{"compound": "1T-ZrS2", "space_group": "P-3m1", "method": "r2SCAN+rVV10", "formation energy [eV per atom]": -1.8, "observed": "formation enthalpy = -135.3 kcal/mol (298 K)"}
{"compound": "ScAu", "space_group": "Pm-3m", "method": "HSEsol", "formation energy [eV per atom]": -0.8, "observed": "formation enthalpy = -152 kJ/mol, or -0.789 eV/atom"}
{"compound": "orthorhombic CuTe", "method": "DFT (PBEsol)", "formation energy [eV per atom]": 0.0, "observed": "formation enthalpy = -23.19 kJ/mol (powder, 298 K, high-speed emf)"}
{"compound": "IrSi3", "space_group": "P6_3mc", "method": "optB88-vdW", "formation energy [eV per atom]": 0.2}
{"compound": "Ni3B", "space_group": "Pnma", "method": "rVV10", "formation energy [eV per atom]": -0.2, "observed": "formation enthalpy = -88.9 kJ/mol (orthorhombic, 298 K)"}
{"compound": "Pb3BiV3O12", "space_group": "Cc", "method": "r2SCAN, corrected for spin-orbit coupling", "formation energy [eV per atom]": -2.0}
{"compound": "K2EuGeSe5", "space_group": "P2_1/c", "method": "rev-vdW-DF2", "formation energy [eV per atom]": -1.1}
{"compound": "CdI2-type TiTe2", "method": "DFT (PBEsol)", "formation energy [eV per atom]": -0.7, "observed": "formation enthalpy = -50.9 kcal/mol"}